Task: estimate the PBEsol result for HfRuN (space group P3m1).
Answer: ΔH_f -0.6 eV/atom

Q: What does GW (G₀W₀@PBE) give for RbI (space group Pm-3m) (in the unit cell of CsI)?
A: The calculated band gap is 5.1 eV.
In the lab, unstrained RbI (rocksalt, Fm-3m) shows a band gap of 6.1 eV.

Q: What does LDA give for hawleyite (CdS) (biaxial ε_∥ = +1.5%, (110) plane)?
A: The volume per atom is 24 Å^3/atom.
In the lab, unstrained CdS (F-43m) shows a volume of 24.81 Å³/atom (diffraction).

Q: What does AM05 give for HfOs (space group Pm-3m)?
A: The volume per atom is 17 Å^3/atom.
In experiments on it, the volume is 16.99 Å³/atom (diffraction).

Q: What does PBEsol give for Ta (space group Im-3m) (ε_biax = +1.5% in the (001) plane, all other strains zero)?
A: The basal-plane resistivity due to electron-phonon scattering at 300 K is 14.30 micro-ohm cm, the phonon-limited resistivity along the c axis at 300 K is 13.84 micro-ohm cm, the EPC constant λ is 0.993 and the mean free path of electrons at 300 K is 3.361 nm.
Experiment gives unstrained Ta (Im-3m) a resistivity of 13.1 μΩ cm (polycrystal, 293 K, handbook value) and an electron–phonon coupling constant of 0.73 (tunnelling). Experiment gives unstrained Ta (bcc, Im-3m) a resistivity of 12.4 μΩ cm (293 K).

Q: What does LDA give for YB6 (space group Pm-3m)?
A: The average DOS within approximately ±0.2 eV of the Fermi level is 0.121 states/eV per atom.

Task: estimate the revPBE result for fcc Al (uniaxial strain ∥ [110]: -1%).
Answer: average DOS within approximately ±0.2 eV of the Fermi level 0.381 states/eV per atom, Fermi-surface average of v_F 14.93 10⁵ m/s, intraband plasma frequency ω_p (isotropic average) 12.42 eV, direction-averaged resistivity scaling figure of merit (ρ_0λ) 5.059 10⁻¹⁶ Ω m², ΔE vs. the undeformed cell 0.895 meV atom⁻¹ and uniaxial tensile stress (negative in compression) -1.419 GPa
When unstrained Al (Fm-3m) is measured, the product of resistivity and mean free path is 7.6 10⁻¹⁶ Ω m² (single crystal, by Fuchs' model, residual resistivity against thickness). When unstrained Al (fcc, Fm-3m) is measured, the plasma energy is 14.75 eV (optical).

Task: estimate the PBE result for rock salt LaSe (space group Fm-3m).
Answer: single-crystal elastic constant C44 17.70 GPa, ν_VRH 0.300, v_L (polycrystal) 4.335 km s⁻¹, shear sound speed (polycrystalline) 2.318 km s⁻¹ and θ_D from elastic constants 251.4 K
When it is measured, the Debye temperature is 231 K (NaCl type, calorimetric, from specific heat at helium temperatures).

Task: estimate the r2SCAN result for In2GaAsSb2 (space group I-4m2).
Answer: volume per atom 31 Å^3/atom

Q: What does PBEsol give for InAlN2 (space group P3m1)?
A: The minimum optical phonon frequency ω_min at the Γ point (imaginary modes negative) is 66.37 cm⁻¹, the lattice thermal conductivity at 300 K, averaged over x, y and z is 60.06 W/m-K, the lattice thermal conductivity κ_⊥ (normal to c) at 300 K is 73.03 W/m-K, the lattice thermal conductivity parallel to c (300 K) is 34.13 W/m-K and the isotropic average of the lattice thermal conductivity tensor at 300 K in the absence of isotopic disorder is 60.39 W/m-K.

Q: What does PBEsol give for ScInAlN3 (space group P3m1) (in the unit cell of ScInGaN3)?
A: The calculated lowest direct band-gap energy E_dir is 2.240 eV.

Task: estimate the PBEsol+D3 result for cubic AlP (at 2 gigapascals).
Answer: volume per atom 20 Å^3/atom

Q: What does RPBE give for IrPtSi2 (space group P4/mmm)?
A: The ΔH_f is -0.2 eV/atom.

Q: What does WC give for KLi3 (space group Fm-3m)?
A: The average DOS within approximately ±0.4 eV of the Fermi level is 0.579 states/eV per atom.

Task: estimate the PET-OMAD-S (machine-learned potential) result for In (space group I4/mmm) (at 4 GPa) (remark: doubtful: it relaxed to a cell whose proportions differ from the given one's by over 8%).
Answer: G_VRH 8.46 GPa, E_Hill 24.25 GPa, single-crystal elastic constant C11 79.01 GPa, single-crystal elastic constant C12 42.11 GPa, single-crystal elastic constant C13 58.27 GPa and single-crystal elastic constant C33 64.52 GPa
Experimentally, In (I4/mmm) at ambient pressure has a Young's modulus of 10.8 GPa (annealed), a C11 of 44.5 GPa (single crystal, 293 K) and a C33 of 44.4 GPa (single crystal, 293 K). Experimentally, In (face-centred tetragonal, I4/mmm) at ambient pressure has a shear modulus of 3.73 GPa. Experimentally, In (tetragonal, I4/mmm) at ambient pressure has a C12 of 39.44 GPa. Experimentally, In (tetragonal, In type, I4/mmm) at ambient pressure has a C13 of 41 GPa.

Task: estimate the PBEsol result for CaAl2Si2-type BaMg2As2 (remark: without LO-TO splitting).
Answer: highest Γ-point phonon frequency 266 cm⁻¹

Q: What does PET-OMat-S (machine-learned potential) give for 3C-SiC (space group F-43m) (-1% uniaxial strain along [110])?
A: The ΔE vs. the undeformed cell is 1.591 meV atom⁻¹ and the uniaxial tensile stress (negative in compression) is -4.769 GPa.

Q: What does PBEsol give for LaPd (space group Cmcm)?
A: The volume per atom is 25 Å^3/atom.

Q: What does PBEsol give for rock salt CsH (space group Fm-3m)?
A: The ν_VRH is 0.202, the v_L (polycrystal) is 2.345 km s⁻¹, the shear sound speed (polycrystalline) is 1.433 km s⁻¹ and the θ_D from elastic constants is 150.8 K.

Task: estimate the LDA result for B1 KH.
Answer: incompressibility 18 GPa
As measured, it has a bulk modulus of 15.6 GPa (powder, high-pressure X-ray diffraction).

Task: estimate the LDA result for B2 CoAl (biaxial ε_∥ = +0.75%, (111) plane).
Answer: volume per atom 11 Å^3/atom

Q: What does PBEsol give for α-GeTe (space group R3m)?
A: The calculated lowest direct band-gap energy E_dir is 0.441 eV.

Q: What does PET-OMAD-S (machine-learned potential) give for WMoSi4 (space group P4/mmm)?
A: The G_VRH is 163.6 GPa, the E_Hill is 388.8 GPa, the single-crystal elastic constant C11 is 381.7 GPa, the single-crystal elastic constant C12 is 115.1 GPa, the single-crystal elastic constant C13 is 96.95 GPa and the single-crystal elastic constant C33 is 495.6 GPa.

Task: estimate the LDA (VWN) result for HfMoVC2 (space group R3m).
Answer: average DOS within approximately ±0.2 eV of the Fermi level 0.318 states/eV per atom